DFT results

RbLiPbCl6 [P312] by HSEsol → calculated energy gap 3.02 eV
IrCaB (1 0 0) [C2/m, monoclinic], 3.5 Å film by hybrid DFT (HSE06) → calculated energy gap 0.00 eV
Zr₂N₂Te (11-20) [P6₃/mmc, hexagonal], 5.5 Å film by HISS → calculated energy gap 1.65 eV
RuTiP (10-10) [P-62m, hexagonal], 10.7 Å film by hybrid DFT (HSE06) → calculated energy gap 0.00 eV [experiment: bulk RuTiP (C22 (Fe2P type), P-62m): band gap = 0 eV (a metal, no gap)]
HfWSi2C4 [P3m1] by HSE12s+SOC → calculated energy gap 0.00 eV
Sn₂Rh₄YCa (11-20) [P-6m2, hexagonal], 11.1 Å film by DFT (r2SCAN) → calculated energy gap 0.00 eV
PdTi₅Sb₂ [I4/mcm, tetragonal] by hybrid DFT (HSE06) → calculated energy gap 0.00 eV
PtZrSe₄ [C2/m, monoclinic], 2D sheet, 1 layer by HSEsol → calculated energy gap 1.19 eV
Ru4RhPt3 [P4mm], (110) surface, 9.5 Å film by DFT (r2SCAN) → calculated energy gap 0.00 eV
GaIn₇Se₈ [R3m, rhombohedral], 2D sheet, 2 layers by r2SCAN+D3(BJ) → calculated energy gap 1.49 eV
InTi₃ (1 0 0) [Pmmn, orthorhombic], 11.8 Å film by hybrid DFT (HSE06) → calculated energy gap 0.00 eV
SiS₂ (silicon(IV) sulfide) [P2₁/c, monoclinic] by HSEsol → calculated energy gap 3.98 eV
SnZrTe₄ [Cmc2₁, orthorhombic], 2D sheet, 2 layers by rev-vdW-DF2 → calculated energy gap 0.34 eV
VBaAs₂O₈ (1 0 0) [C2/m, monoclinic], 12.3 Å film by hybrid DFT (HSE06) → calculated energy gap 0.00 eV
SnPtSc₂ (0 1 0) [P2₁/m, monoclinic], 4.4 Å film by MGGAC (remark: doubtful: the gap is so narrow that the bands may be crossed or inverted) → calculated energy gap 0.08 eV
ZnSr₂Ba (1 1 0) [P4mm, tetragonal], 5.7 Å film by vdW-DF-cx → calculated energy gap 0.00 eV
Sn₆InNi₄ (0 0 1) [I-42m, tetragonal], 4.7 Å film by DFT (r2SCAN) → calculated energy gap 0.00 eV
TaNbVW [F-43m] by DFT (r2SCAN) → calculated energy gap 0.00 eV
ilmenite-type zinc tin trioxide by hybrid DFT (HSE06) → calculated energy gap 3.30 eV [experiment: band gap = 3.7 eV (powder, optical absorption)]
Mn2PtPd [Pmmm], (110) surface, 4.4 Å film by PBEsol+SOC (remark: not the ground state) → calculated energy gap 0.00 eV
LaVO₄ (lanthanum orthovanadate) [I4₁/a, tetragonal], (0 0 1) face, 11.9 Å film by hybrid DFT (HSE06) → calculated energy gap 4.62 eV [experiment: bulk LaVO4 (monoclinic monazite, P21/c): band gap = 3.4 eV (powder, 300 K, diffuse reflectance)]
PbCs₂F₆ [P-3m1, trigonal] by HISS+SOC → calculated energy gap 6.83 eV
Sr4Bi2O [I4mm], (100) surface, 12.4 Å film by DFT (r2SCAN) → calculated energy gap 0.00 eV
PbSrSe₂ (11-20) [R-3m, rhombohedral], 4.4 Å film by hybrid DFT (HSE06) → calculated energy gap 3.06 eV
VMnRbBr₆ (11-20) [P312, trigonal], 6.7 Å film by hybrid DFT (HSE06) → calculated energy gap 2.71 eV
SnSiGe₂ (0 1 0) [Pmc2₁, orthorhombic], 7.1 Å film, hydrogen-capped by hybrid DFT (HSE06) → calculated energy gap 1.18 eV
GaPdY₂ (1 1 0) [P4/mmm, tetragonal], 4.9 Å film by DFT (r2SCAN) → calculated energy gap 0.00 eV
SnTeS₄ [P2/m, monoclinic] by HSE06+D3 → calculated energy gap 1.32 eV
NaCaCoH6 [F-43m], (110) surface, 7.3 Å film by hybrid DFT (HSE06) → calculated energy gap 4.39 eV
Ga₃InN₂As₂ (0 1 0) [Cm, monoclinic], 3.6 Å film by hybrid DFT (HSE06) → calculated energy gap 2.67 eV
Pt₃TeS₂Se₃ [Cm, monoclinic], 2D sheet, 2 layers by HSE06+D3(BJ) → calculated energy gap 1.06 eV
Rh₂Cr₂C (10-11) [R-3m, rhombohedral], 9.3 Å film by DFT (PBEsol) → calculated energy gap 0.00 eV